BaSbO3 [R-3], -2.25% biaxial strain in the (11-20) plane, other dimensions held; hybrid DFT (HSE06); calculated smallest direct gap: 2.817 eV; energy relative to the unstrained cell: 15.38 meV/atom; mean in-plane stress, positive in tension: -7.643 GPa; vs measured: unstrained BaSbO3 (breathing-distorted cubic perovskite, Fm-3m): smallest direct gap = 2.54 eV (powder, 300 K, diffuse reflectance spectroscopy)